First-principles data

In2Hf2O7 (C2/m) by HSE -> crystallographic density D_x 7.021 g cm⁻³, mean nearest-neighbor separation 1.982 Å, lattice parameter a 6.729 Å, unit cell dimension b 9.113 Å, lattice parameter c 5.474 Å, angle between the a and c axes of the conventional cell 100.1 °
RbZn2AlS4 (I-42m) by r²SCAN -> crystallographic density D_x 3.413 g cm⁻³, mean nearest-neighbor separation 2.392 Å, lattice parameter a 6.282 Å, lattice parameter c 9.159 Å, average Rb-site bond length (4 nearest neighbors) 3.029 Å
YCu3P (I4mm) by GGA-PBEsol -> crystallographic density D_x 6.948 g cm⁻³, mean nearest-neighbor separation 2.408 Å, lattice parameter a 3.839 Å, lattice parameter c 10.07 Å, average distance from the Cu site to its first coordination shell 2.306 Å
NaRhF6 (R-3) by r²SCAN -> crystallographic density D_x 3.813 g cm⁻³, mean nearest-neighbor separation 1.967 Å, lattice parameter a 7.229 Å, lattice parameter c 6.924 Å, average Na-site bond length (12 nearest neighbors) 2.735 Å; vs experimental value: a = 5.24, c = 14.62 Å (powder XRD)
RbIF2 (C2/m) by GGA-PBEsol -> crystallographic density D_x 3.634 g cm⁻³, mean nearest-neighbor separation 2.294 Å, average distance from I to its 2 nearest neighbors 2.111 Å
CoNi3Mn4 (Im-3m) by r²SCAN -> crystallographic density D_x 7.706 g cm⁻³, mean nearest-neighbor separation 2.515 Å, lattice parameter a 5.809 Å, average distance from Ni to its 8 nearest neighbors 2.515 Å, average distance from Co to its 8 nearest neighbors 2.515 Å
LaHf2Al4 (I4/mmm) by r²SCAN -> crystallographic density D_x 6.793 g cm⁻³, mean nearest-neighbor separation 2.841 Å, lattice parameter a 7.179 Å, lattice parameter c 5.727 Å, average Hf-site bond length (10 nearest neighbors) 2.951 Å
CuSb (Fm-3m) by r²SCAN -> crystallographic density D_x 7.889 g cm⁻³, mean nearest-neighbor separation 2.692 Å, lattice parameter a 5.383 Å, average Cu-site bond length (6 nearest neighbors) 2.692 Å
Li2ZrCl6 (R-3) by HSE06+D3 -> crystallographic density D_x 2.526 g cm⁻³, mean nearest-neighbor separation 2.487 Å, lattice parameter a 6.343 Å, lattice parameter c 17.99 Å, average Li-site bond length (6 nearest neighbors) 2.561 Å; vs experimental value: Li2ZrCl6 (phase not stated): density 2.5 g/cm³ (298 K)
CoNi (R-3m) by r²SCAN -> crystallographic density D_x 9.221 g cm⁻³, mean nearest-neighbor separation 2.452 Å, lattice parameter a 2.452 Å, lattice parameter c 12.21 Å, average Co-site bond length (12 nearest neighbors) 2.465 Å
CoCuAl4 (R-3m) by r²SCAN -> crystallographic density D_x 4.167 g cm⁻³, mean nearest-neighbor separation 2.419 Å, lattice parameter a 4.018 Å, lattice parameter c 19.70 Å, average Co-site bond length (8 nearest neighbors) 2.421 Å
Hf3ZrGe4 (Cm) by r²SCAN -> crystallographic density D_x 10.42 g cm⁻³, mean nearest-neighbor separation 2.664 Å, lattice parameter a 7.540 Å, unit cell dimension b 7.721 Å, lattice parameter c 5.365 Å, angle between the a and c axes of the conventional cell 110.5 °